Calculated properties

Crystal	Symmetry	Case	Method	Calculated Eg (direct) [eV]	observed
ScInN2	P3m1	-	GW (G0W0 from PBE)	2.212	-
cooperite (PtS)	-	+3% [001] uniaxial strain	HSE06@PBE	1.342	unstrained PtS (P42/mmc): optical gap = 0.8 eV (298 K)
zinc-blende GaAs	F-43m	at 3 GPa	GW (G0W0 from PBE)	1.563	GaAs (zincblende, F-43m) at ambient pressure: band gap = 1.43 eV
Li2CaGeO4	I-42m	(001)-plane biaxial strain: +3%	HSEsol	5.901	-
rock-salt CaO	Fm-3m	-	DFT-LDA	3.798	smallest direct gap = 6.88 eV (NaCl structure, 2 K, at X)
AgGaS2	I-42d	on the lattice of AgGaSe2	HSE06@PBE	1.695	unstrained AgGaS2 (I-42d): band gap = 2.62 eV (298 K)
InAl2As3	P3m1	-	r2SCAN meta-GGA	1.378	-
K2PtBr4	P4/mmm	(001)-plane biaxial strain: -2%	HSE06@PBE	2.780	-
Ti2Pt2GeSi	P-4m2	-	r2SCAN0	2.568	-
ZnO	-	(0001) in-plane biaxial strain of +1%, no out-of-plane cell relaxation	mBJ	2.602	unstrained ZnO (hexagonal, P63mc): band gap = 3.35 eV
Cs2Sb2Al2O7	P-3m1	-	rev-vdW-DF2	3.607	-
BeZnS2	P-4m2	-	GLLB-SC	5.148	-
lonsdaleite Si	-	shear strain of +1.5% between the [1-100] and [11-20] directions	LAK	1.657	unstrained Si (diamond, Fd-3m): smallest direct gap = 3.4 eV (approximate)
A-La2O3	-	external pressure of 2 GPa	HSE06@PBE	5.795	La2O3 (C-form, Ia-3): optical gap = 5.6 eV (film, onset of strong absorption, UV absorption edge)
Sr2InTaO6	I4/m	in the Sr2GaTaO6 lattice	HSE06@PBE	6.684	unstrained Sr2InTaO6 (P21/c): band gap = 3.84 eV (powder, diffuse reflectance)
LiF	-	+3% [001] uniaxial strain	DFT (PBEsol)	8.894	unstrained LiF (Fm-3m): band gap = 14.2 eV (single crystal, direct)